First-principles data

Within r²SCAN, F$_{4}$Na$_{2}$Pd [P2$_{1}$/c] is found to have a volume of 13.4 Å³/atom.
AlGeO$_{5}$Y [Pbam] was studied in r²SCAN, where its volume equals 10.6 Å³/atom.
Hg$_{3}$STe$_{2}$ [Cmc2$_{1}$] was studied in r2SCAN+rVV10, where its volume equals 31.4 Å³/atom.
Within r²SCAN, O$_{12}$Pt$_{2}$Y$_{5}$ [C2/m] is found to have a volume of 13.3 Å³/atom.
Within r²SCAN, CuS$_{4}$YZr [Imma] is found to have a volume of 21.7 Å³/atom.
Ba$_{2}$Bi$_{2}$Mn$_{2}$O [P6$_{3}$/mmc] was studied in r2SCAN+rVV10, where its volume equals 28.3 Å³/atom. Experiment gives it a volume of 28.68 Å³/atom (diffraction).
Within r2SCAN+rVV10, Ag$_{2}$CdGeTe$_{4}$ [I$\bar{4}$] is found to have a volume of 31.7 Å³/atom.
Cl$_{6}$Tl$_{2}$W [I4/mmm] was studied in r2SCAN+U+rVV10, where its volume equals 26.1 Å³/atom.
Ge$_{3}$Mn$_{3}$O$_{15}$Sr$_{4}$ [P6$_{3}$/m] was studied in r2SCAN+U, where its volume equals 13.4 Å³/atom. Experiment gives it a volume of 13.28 Å³/atom (293 K, diffraction).
CuO$_{8}$W$_{2}$Y [P2/c] was studied in r²SCAN, where its volume equals 12.2 Å³/atom. In experiments on CuO8W2Y (P2/c), the volume is 12.21 Å³/atom (diffraction).
Within r²SCAN, TeO2 [C2] is found to have a volume of 15.9 Å³/atom. In experiments on TeO2 (P41212), the volume is 14.66 Å³/atom (diffraction).
Within r²SCAN, Sn(PO4)F [Pnma] is found to have a volume of 12.8 Å³/atom.
YBi2Cu2O4Se2 [I4/mmm] was studied in r²SCAN, where its volume equals 16.9 Å³/atom. In the lab, YBi2Cu2O4Se2 (I4/mmm) shows a volume of 16.58 Å³/atom (diffraction).
Within r²SCAN, Ba$_{3}$O$_{9}$Sc$_{2}$Te [P6$_{3}$mc] is found to have a volume of 14.6 Å³/atom.
B$_{4}$BaS$_{7}$ [Pmn2$_{1}$] was studied in r²SCAN, where its volume equals 16.8 Å³/atom.
Within r2SCAN+rVV10, Mg(H$_{2}$PO$_{4}$)$_{2}$·4H$_{2}$O [P$\bar{1}$] is found to have a volume of 8.5 Å³/atom. Experiment gives it a volume of 8.97 Å³/atom (300 K, diffraction).
Within r²SCAN, C$_{3}$Nb$_{2}$Ti$_{2}$ [C2/m] is found to have a volume of 12.1 Å³/atom.
Fe$_{3}$O$_{3}$Se$_{2}$Sr$_{2}$ [Pbam] was studied in r²SCAN, where its volume equals 15.8 Å³/atom.
ZrV2O7 [Pa-3] was studied in r²SCAN, where its volume equals 17.7 Å³/atom.
AsNdORu [P4/nmm] was studied in r²SCAN, where its volume equals 17.5 Å³/atom.
Within r²SCAN, B$_{2}$F$_{2}$O$_{3}$Pb [P31m] is found to have a volume of 10.5 Å³/atom.
Within r2SCAN+U, BaFe$_{2}$NdO$_{5}$ [Pmma] is found to have a volume of 13.6 Å³/atom. Experiment gives BaFe2NdO5 (P4/mmm) a volume of 13.31 Å³/atom (diffraction).
InMg$_{2}$O$_{6}$Sb [R3] was studied in r²SCAN, where its volume equals 11.2 Å³/atom.
Within r2SCAN+rVV10, AgRb$_{2}$Se$_{4}$V [Fddd] is found to have a volume of 30.1 Å³/atom. When it is measured, the volume is 30.71 Å³/atom (diffraction).
Within r2SCAN+rVV10, Ag$_{2}$CdSe$_{2}$SnTe$_{2}$ [Fmm2] is found to have a volume of 30.3 Å³/atom.
Cs$_{2}$LiO$_{4}$P [Cmc2$_{1}$] was studied in r²SCAN, where its volume equals 17.7 Å³/atom.
Se$_{2}$Sr$_{3}$Te [P$\bar{3}$m1] was studied in r2SCAN+rVV10, where its volume equals 32.5 Å³/atom.
Within r²SCAN, Na(C$_{2}$H$_{5}$O$_{2}$N)(NO$_{3}$) [Cc] is found to have a volume of 9.8 Å³/atom. In the lab, Na(C2H5O2N)(NO3) (Cc) shows a volume of 10.01 Å³/atom (293 K, diffraction).
Within r2SCAN+rVV10, BiGaSe$_{3}$ [Ama2] is found to have a volume of 28.9 Å³/atom.
Within r2SCAN+rVV10, Ba$_{2}$S$_{3}$ [I4$_{1}$md] is found to have a volume of 28.5 Å³/atom.
Within r²SCAN, GdOPZn [R$\bar{3}$m] is found to have a volume of 16.8 Å³/atom.
Within r²SCAN, GaInS$_{3}$SeZn [P1] is found to have a volume of 23.6 Å³/atom.